Zn4CdSe2Te3 (R3m)
functional: PBEsol+D3(BJ)
remark: doubtful: the result may owe much to the strain of another method's geometry
calculated E_gap: 0.5 eV

NiAs-type NbS (P63/mmc), +3% biaxial strain in the (10-10) plane, other dimensions held
functional: HISS
calculated E_gap: 0.0 eV

Ni2YbSi2 (I4/mmm), biaxially strained by +1.5% in the (100) plane
functional: r2SCAN+SOC
calculated E_gap: 0.0 eV

Cd4MgAgLa (P4/mmm)
functional: hybrid DFT (HSE06)
calculated E_gap: 0.0 eV

InMnAgTe3 (P1), biaxially strained by -1.5% in the (100) plane
functional: DFT (r2SCAN)
calculated E_gap: 0.9 eV

SrAgPdSi2 (I-4m2)
functional: hybrid DFT (HSE06)
calculated E_gap: 0.0 eV

CsOsF6 (R-3m)
functional: DFT (LDA)
calculated E_gap: 0.9 eV

chalcopyrite CdSiP2, biaxially strained by -1.5% in the (001) plane
functional: DFT (r2SCAN)
calculated E_gap: 1.8 eV
expt.: unstrained CdSiP2 (I-42d): band gap = 2.2 eV

SnMg4S4Te (R3m)
functional: hybrid DFT (HSE06)
calculated E_gap: 1.3 eV

cubic perovskite FeLaO3
functional: DFT (LDA)
calculated E_gap: 0.0 eV

BiAlSe3 (C2/m)
functional: SCAN0
calculated E_gap: 2.3 eV

ScAu (P4/nmm)
functional: hybrid DFT (HSE06)
calculated E_gap: 0.0 eV
expt.: ScAu (CsCl type, Pm-3m): band gap = 0 eV (a metal, no gap)

La2Ru3Mn (R-3m)
functional: DFT-PBEsol
calculated E_gap: 0.0 eV

HgTe (P3221)
functional: hybrid DFT (HSE06)
calculated E_gap: 0.8 eV
expt.: HgTe (F-43m): band gap = 0.0 eV (300 K)

Cs4IF3 (Pm-3m)
functional: evGW0@PBEsol
calculated E_gap: 6.9 eV

α-N (Pa-3), at a pressure of 1.5 GPa
functional: vdW-DF3-opt1
calculated E_gap: 6.7 eV
expt.: N2 (Pa-3): optical gap = 8.5 eV (film, 6 K, VUV absorption)

Pb2GeSn (Pmm2), at a pressure of 4.5 GPa
functional: DFT (LDA)
calculated E_gap: 0.0 eV

Cd3HgSTe3 (P3m1)
functional: HSE12
calculated E_gap: 0.9 eV

Zn7MgS2O6 (P3m1)
functional: hybrid DFT (HSE06)
calculated E_gap: 2.8 eV

hexagonal diamond Si, biaxially strained by -3% in the (10-10) plane
functional: hybrid DFT (HSE06)
remark: doubtful: the step to a band edge, which was taken from another method's bands, may not hold here
calculated E_gap: 0.4 eV
expt.: unstrained Si (4-layer polytype, P63/mmc): band gap = 1.2 eV (optical transmission)

GaZnTi (P-6m2)
functional: optPBE-vdW
calculated E_gap: 0.0 eV

BeGaAlTe4 (I-4)
functional: evGW0@r2SCAN
calculated E_gap: 2.1 eV

HgPb4Se3Te2 (R3m)
functional: DD-r2SCANH
remark: doubtful: the cells may differ in a second way, such as a distortion that only some of them made, so their differences needn't come from the stated change
calculated E_gap: 0.9 eV

Ga4AlN3O3 (Pmm2)
functional: hybrid DFT (HSE06)
calculated E_gap: 3.6 eV